DFT results

Task: estimate the r2SCAN+rVV10 result for Ba3Ta2O8 (space group R-3m) (remark: doubtful).
Answer: hole mass (harmonic mean over directions) 4.330 m_e

Q: What does optB88-vdW give for La2O3 (space group R-3c)?
A: The calculated smallest direct gap is 4.010 eV.
As measured, La2O3 (C-form, Ia-3) has an optical gap of 5.6 eV (film, onset of strong absorption, UV absorption edge).

Task: estimate the PBEsol result for Lu2C3N6 (space group R-3c) (+1.6% uniaxial strain along [1-100], other dimensions held).
Answer: lowest optical phonon at the zone centre (negative if imaginary) 55.26 cm⁻¹, mean electronic relative permittivity 3.908 and long-wavelength refractive index (mean over directions) 1.977

Task: estimate the PBEsol result for LaMgPd2Zn (space group I-4m2).
Answer: volume 19.7 Å³ per atom

Q: What does PET-OMat-S (machine-learned potential) give for K3Sc3TeSe5 (space group Cm)?
A: The bulk modulus is 38 GPa.

Q: What does DD-r2SCANH give for In2GaN3 (space group P-3m1) (at 20 GPa)?
A: The calculated band gap is 2.31 eV.

Task: estimate the PBEsol result for NaInS2 (space group P3m1).
Answer: electron effective mass 0.20 electron masses

Q: What does HSE06+BSE give for CsAuO (space group Cmcm)?
A: The binding energy of the lowest direct exciton is 0.890 eV.

Q: What does optB88-vdW give for CsPbIrH6 (space group P3m1)?
A: The electron effective mass is 1.03 electron masses.

Q: What does r2SCAN give for SrTiO3 (space group P21/m)?
A: The volume is 16.4 Å³ per atom.
Experiment gives SrTiO3 (Pm-3m) a volume of 11.91 Å³/atom (diffraction).

Task: estimate the optB88-vdW result for Ga3AlAs2P2 (space group Pmm2).
Answer: volume 22.1 Å³ per atom

Task: estimate the PET-OMat-S (machine-learned potential) result for rock-salt ZnO (-1% uniaxial strain along [001]) (remark: without LO-TO splitting).
Answer: highest zone-center phonon 245 cm⁻¹
Experiment gives ZnO (P63mc) a highest zone-centre phonon of 552 cm⁻¹ (the silent B1 mode, at 10 K, by inelastic neutron scattering, on a single crystal).

Q: What does r2SCAN give for Sc4TiO8 (space group C2/m) (+0.75% biaxial strain in the (010) plane)?
A: The energy relative to the unstrained cell is 1.128 meV/atom and the mean in-plane stress, positive in tension is 1.977 GPa.

Task: estimate the HSEsol result for KN3 (space group R-3m).
Answer: calculated smallest direct gap 5.781 eV

Q: What does r2SCAN+rVV10 give for La2Co2GeSi (space group P4mm)?
A: The density of states within about 0.2 eV of the Fermi level is 0.618 states/eV per atom, the spin polarisation near the Fermi level is -4.29 % and the largest spin moment on one atom is 0.735 μB.

Task: estimate the r2SCAN result for MgZrSb (space group P4/nmm).
Answer: density of states within about 0.2 eV of the Fermi level 0.287 states/eV per atom, Drude plasma energy (mean over directions) 2.981 eV, Drude plasma energy (in the basal plane) 3.622 eV, Drude plasma energy (along c) 0.656 eV, resistivity times mean free path, ρλ (mean over directions) 33.75 10⁻¹⁶ Ω m² and resistivity times mean free path, ρλ (in the basal plane) 22.86 10⁻¹⁶ Ω m²

Task: estimate the WC result for MgZrF6 (space group C2/m).
Answer: formation energy -3.70 eV per atom

Task: estimate the PET-MAD-S 1.6 (machine-learned potential) result for La2CF2 (space group P-3m1) (remark: without LO-TO splitting).
Answer: highest zone-center phonon 440 cm⁻¹

Task: estimate the r2SCAN result for Cd4Al3GaAs4O4 (space group P1) (remark: doubtful).
Answer: static dielectric constant 13.1

Task: estimate the PBEsol result for Sr3Sc2Li2O5Se2 (space group I4/mmm) (remark: without LO-TO splitting).
Answer: highest zone-center phonon 749 cm⁻¹

Task: estimate the PBEsol result for In2TeMoO8 (space group Cmmm) (remark: without LO-TO splitting).
Answer: highest zone-center phonon 758 cm⁻¹

Q: What does SevenNet-0 (machine-learned potential) give for Sc4AsS4 (space group I4/m)?
A: The shear modulus (Hill average) is 34.92 GPa, the Young's modulus (Hill average) is 90.46 GPa, the elastic constant C11 is 128.3 GPa, the elastic constant C12 is 39.87 GPa, the elastic constant C13 is 45.24 GPa and the elastic constant C33 is 147.7 GPa.

Task: estimate the r2SCAN result for Rb2ZnSiTe4 (space group I-42m).
Answer: volume 34.3 Å³ per atom

Task: estimate the MACE-MPA-0 (machine-learned potential) result for NiGe (space group P4/nmm).
Answer: volume 13.3 Å³ per atom
In the lab, NiGe (Pnma) shows a volume of 13.40 Å³/atom (diffraction).

Task: estimate the HSE06 result for LaPtCu2 (space group R3m) (on the lattice of LaNiCu2).
Answer: lowest optical phonon at the zone centre (negative if imaginary) 88.58 cm⁻¹

Task: estimate the HSE06 result for CoPtF6 (space group R-3) (at 3 GPa).
Answer: largest spin moment on one atom 2.732 μB

Task: estimate the PET-OMat-S (machine-learned potential) result for Ni6TaSb (space group Cmmm).
Answer: formation energy -0.21 eV per atom

Q: What does r2SCAN+D3(BJ) give for VCl2 (space group C2/m)?
A: The shortest distance from Cl to its first shell of neighbours is 2.472 Å and the longest distance from Cl to its first shell of neighbours is 2.478 Å.

Task: estimate the PBEsol result for Al3B2As5 (space group R3m) (+2.4% biaxial strain in the (10-10) plane, other dimensions held) (remark: without LO-TO splitting).
Answer: highest zone-center phonon 622 cm⁻¹

Q: What does PET-OMAD-S (machine-learned potential) give for InAl3As4 (space group Pm)?
A: The bulk modulus is 63 GPa.

Task: estimate the PET-MAD-S 1.6 (machine-learned potential) result for LiCu3TiS4 (space group P-43m).
Answer: shear modulus (Hill average) 28.43 GPa, Young's modulus (Hill average) 72.83 GPa, elastic constant C11 104.1 GPa, elastic constant C12 31.04 GPa, elastic constant C44 24.03 GPa and Poisson's ratio (Hill average) 0.281

Q: What does HSE06 give for CoB2 (space group P63/mmc) (on the lattice of RuB2)?
A: The density of states within about 0.2 eV of the Fermi level is 0.370 states/eV per atom.